With PET-MAD-S 1.6 (machine-learned potential), we obtain for a neutral aluminum vacancy (site 1 of 3) in Pt₄CuAl₁₀ (No. 139) (supercell size: 30 atoms, reference: pure elements) a formation enthalpy of 2.56 eV.
With DFT-PBE, we obtain for Mg substituting for Na in NaLiPt4 (F-43m) (1 in 4) a DOS within ~0.4 eV of EF of 0.381 states/eV per atom.
Calculations on a neutral cobalt vacancy in Fe₂Co (No. 155) (24-atom supercell) with DFT-PBEsol (remark: doubtful) yield an average outward movement of the atoms coordinating the defect site of -0.026 Å and a greatest distance moved by any host atom of 0.042 Å.
With WC, we obtain for the (001) face of W₂MoSi₆ (No. 12) (thickness t = 4.5 Å) an electron work function of 4.70 eV.
Calculations on the (101) surface of SrNi2As2 (I4/mmm) (3.9 Å film) with DFT-PBE yield a CBM depth below vacuum of 4.50 eV.
Calculations on CsPbBr₂Cl (No. 123) with PW91 (remark: doubtful: it includes the strain energy of another functional's geometry) yield an energy of mixing ΔE_mix (reference states: CsPbCl₃ and CsPbBr₃, both in space group Pm3̄m) of 1.791 meV atom⁻¹.
Calculations on a neutral Ge-on-Sn antisite (site 2 of 2) in SnGe3 (P3m1) (32-atom cell) with DFT-PBEsol yield an average outward movement of the atoms coordinating the defect site of -0.115 Å and a greatest distance moved by any host atom of 0.125 Å.
With DFT-PBE, we obtain for a cadmium atom occupying a gallium lattice site in ordered Ga₀.₅Al₁.₅O₃ (No. 148) (sublattice concentration 1/4) a net spin magnetic moment per cell of 0.999 Bohr magnetons and a largest local spin magnetic moment μ_spin of 0.099 Bohr magnetons.
With PW91, we obtain for the (110) surface of MoB4 (Immm) (10.2 Å film) (remark: doubtful: it includes the strain energy of another functional's geometry) a surface energy per unit area of 1.93 J m⁻².
With DFT (LDA), we obtain for the (001) face of C54-TiSi₂ (thickness t = 6.4 Å) (remark: doubtful: it includes the strain energy of another functional's geometry) a surface energy per unit area of 2.31 J m⁻².
With MACE-MPA-0 (machine-learned potential), we obtain for YNbO₄ (No. 13) a G_VRH of 59.62 GPa, a Hill Young's modulus EH of 157.0 GPa, a VRH Poisson's ratio of 0.317, a longitudinal sound speed in the polycrystalline material of 6.446 km s⁻¹, a transverse elastic wave velocity in the polycrystal of 3.340 km s⁻¹ and a θD from the mean sound velocity of 476.7 K.
With HSE06@PBE, we obtain for cotunnite-type BaCl₂ a calculated VBM–CBM gap of 6.36 eV.
Calculations on Te substituting for I in a sheet of HfNI (1 in 8) with DFT-PBE (remark: doubtful) yield an electron work function of 4.87 eV.
Calculations on a freestanding sheet of SnMgO₂ (No. 39) (2 ML) with rev-vdW-DF2 yield a valence band maximum below the vacuum level of 5.10 eV.
With DFT-PBEsol, we obtain for the (001) face of B20 MnSi (thickness t = 9.0 Å) a nearest-neighbor distance averaged over all atoms of 2.318 Å, a film thickness t from the outermost nuclear positions of 7.554 Å and a closest atom–atom distance of 2.280 Å.
With DFT (LDA), we obtain for a freestanding sheet of ordered W₀.₅Mo₀.₅Te₂ (No. 8) (1-layer-thick film) a valence band maximum below the vacuum level of 5.06 eV.
With PBE+D3(BJ), we obtain for Sb4As3Br3 (C2/m) a lattice parameter a of 18.87 Å, a lattice parameter b of 4.036 Å, a unit-cell edge length c of 7.314 Å, a mass density of 5.704 g/cm³, a nearest-neighbor distance averaged over all atoms of 2.820 Å and a cell angle beta (conventional cell) of 95.95 deg.
Calculations on a substitutional phosphorus atom (site 1 of 2) in 2H graphite (C) (sublattice concentration 1/36) with hybrid DFT (HSE06) (remark: doubtful) yield a net spin magnetic moment per cell of 0.250 Bohr magnetons and a largest local spin magnetic moment μ_spin of 0.053 Bohr magnetons.
With DFT-PBEsol, we obtain for the (112̄0) face of MnTe (No. 194) (thickness t = 8.3 Å) (remark: not the ground state) an electron work function of 4.46 eV. In the lab, MnTe (P63mc) shows a work function of 4.2 eV (film, UPS).
Calculations on WMo₃S₅Se₃ (No. 6) with GFN1-xTB (tight binding) (remark: doubtful: it relaxed to a cell whose proportions differ from the given one's by over 8%) yield a volume of 18.3 Å³/atom.
Calculations on a sheet of TiSnS2Se2 (P2/m) (1 layer) with DFT (LDA) yield an electron work function of 6.12 eV.
Calculations on a neutral carbon-on-silicon antisite (next to 2 C) in Si₄CGe₃ (No. 38) (supercell size: 32 atoms, reference: pure elements) with DFT-PBEsol yield a formation enthalpy of 3.99 eV.
With r2SCAN+D3(BJ), we obtain for a sheet of BiSbSe3 (R3m) (1 layer) (remark: doubtful: it includes the strain energy of another functional's geometry) a ΔEf of -0.29 eV/atom.
With DFT-PBEsol, we obtain for K₄Mg₄SbAs₃ (No. 107) a transverse elastic wave velocity in the polycrystal of 2.433 km s⁻¹ and a θD from the mean sound velocity of 265.2 K.
With HSE06@PBE, we obtain for the (112̄0) face of LaY₂LuO₆ (No. 156) (thickness t = 5.5 Å) a valence band maximum below the vacuum level of 5.30 eV.
With DFT-PBEsol, we obtain for an antimony atom occupying a silicon lattice site (site 2 of 3) in CSi₇ (No. 146) (sublattice concentration 1/28) a DOS within ~0.4 eV of EF of 0.219 states/eV per atom.
Calculations on the (0001) face of ThCd₃ (No. 194) (thickness t = 7.3 Å) with r2SCAN+SOC (remark: doubtful) yield a DOS within ~0.2 eV of EF of 0.728 states/eV per atom.
With DFT-PBEsol, we obtain for a freestanding sheet of CdGeBrCl₅ (remark: doubtful) a valence band maximum below the vacuum level of 7.39 eV.
With DFT (r2SCAN), we obtain for the (110) face of CsCl-type RhAl (thickness t = 4.2 Å) a DOS within ~0.2 eV of EF of 0.540 states/eV per atom.
Calculations on the (001) face of Hf₃CN₂ (No. 71) (thickness t = 9.6 Å) with DFT (LDA) yield a DOS within ~0.2 eV of EF of 0.404 states/eV per atom.
Calculations on the (110) face of zinc blende SiC (H-terminated 6.2 Å slab) with DFT-PBEsol yield a calculated VBM–CBM gap of 2.34 eV. In experiments on bulk SiC (3C, F-43m), the band gap is 2.2 eV (298 K).
Calculations on AlB2-type VB2 (P6/mmm) with MACE-MPA-0 (machine-learned potential) yield a volume of 7.8 Å³/atom. As measured, it has a volume of 7.93 Å³/atom (295 K, diffraction).